Task: estimate the r2SCAN meta-GGA result for the Mn$_{3}$Si (110) surface (Fm$\bar{3}$m) (7.9 Å film) (remark: doubtful).
Answer: magnetization M 1.7 Bohr magnetons per atom

Q: What does DFT (PBE) give for CoMn (P4/mmm)?
A: The magnetization M is 0.4 Bohr magnetons per atom.

Q: What does DFT (PBE) give for the (110) surface of Fe3Co2Ni (P4/mmm) (8.1 Å film)?
A: The magnetization M is 2.1 Bohr magnetons per atom.

Task: estimate the PBE+D3(BJ) result for a nanosheet of CrNiO$_{4}$ (C2/m) (2 layers).
Answer: magnetization M 0.3 Bohr magnetons per atom

Q: What does DFT (PBE) give for a (110)-oriented film of RhFe (about 10 Å thick, with Al for the outermost Fe)?
A: The magnetization M is 1.3 Bohr magnetons per atom.

Task: estimate the DFT (PBEsol) result for the (11-20) surface of RbGdS2 (R-3m) (8.1 Å film).
Answer: magnetization M 1.8 Bohr magnetons per atom

Q: What does DFT (PBE) give for Mn$_{2}$LaSi$_{2}$ (I4/mmm)?
A: The magnetization M is 0.7 Bohr magnetons per atom.
In the lab, Mn2LaSi2 (I4/mmm) shows a net moment of 0.688 μB/atom (give or take 0.08, the ferromagnetic component of a canted order, at 3 K, by neutron diffraction, on a powder).

Q: What does rev-vdW-DF2 give for Fe2AsI (P4mm)?
A: The magnetization M is 1.1 Bohr magnetons per atom.

Q: What does DFT (PBEsol) give for MnW (Cmmm)?
A: The magnetization M is 0.6 Bohr magnetons per atom.

Task: estimate the DFT-LDA result for NiAs-type CrTe.
Answer: magnetization M 1.8 Bohr magnetons per atom
In the lab, it shows a saturation moment per atom of 1.15 μB (NiAs-type hexagonal, 2 K, vibrating sample magnetometry).

Q: What does HSE03 give for a sheet of H2FeO2 (P-3m1) (1 layer) (remark: doubtful)?
A: The magnetization M is 0.8 Bohr magnetons per atom.

Q: What does WC give for NiCuLa$_{4}$O$_{8}$ (Cmmm)?
A: The magnetization M is 0.1 Bohr magnetons per atom.

Task: estimate the DFT (PBEsol) result for a nanosheet of 1T-CrTe$_{2}$ (2 layers).
Answer: magnetization M 0.8 Bohr magnetons per atom

Q: What does DFT (PBE) give for the beta-FeB (001) surface (5.9 Å film)?
A: The magnetization M is 0.9 Bohr magnetons per atom.

Task: estimate the revTPSS result for TiYSrB$_{2}$O$_{7}$ (R3).
Answer: magnetization M 0.1 Bohr magnetons per atom

Task: estimate the DFT-LDA result for Ni$_{6}$FeMn (P4/mmm).
Answer: magnetization M 1.2 Bohr magnetons per atom

Q: What does DFT (PBEsol) give for the CuNi (100) surface (C2/m) (4.0 Å film)?
A: The magnetization M is 0.2 Bohr magnetons per atom.

Q: What does r2SCAN meta-GGA give for tetragonal Fe$_{2}$As (P4/nmm)?
A: The magnetization M is 1.7 Bohr magnetons per atom.

Q: What does DFT-LDA give for a nanosheet of Sn$_{2}$VS$_{6}$ (C2/m) (2 layers)?
A: The magnetization M is 0.1 Bohr magnetons per atom.

Q: What does optB88-vdW give for the NbVO$_{4}$ (100) surface (Imm2) (6.0 Å film)?
A: The magnetization M is 0.3 Bohr magnetons per atom.

Task: estimate the DFT (PBE) result for the Heusler Co$_{2}$MnSi (110) surface (7.9 Å film).
Answer: magnetization M 1.1 Bohr magnetons per atom

Task: estimate the HSEsol result for a nanosheet of FeScCl$_{6}$ (R3) (2 layers).
Answer: magnetization M 0.6 Bohr magnetons per atom

Task: estimate the DFT (PBEsol) result for a (111) film of MgZr3 (about 10 Å thick, with Ti for the outermost Mg).
Answer: magnetization M 0.1 Bohr magnetons per atom

Q: What does rSCAN give for the Cr$_{2}$VO$_{6}$ (001) surface (P4$_{2}$/mnm) (17.1 Å film)?
A: The magnetization M is 0.6 Bohr magnetons per atom.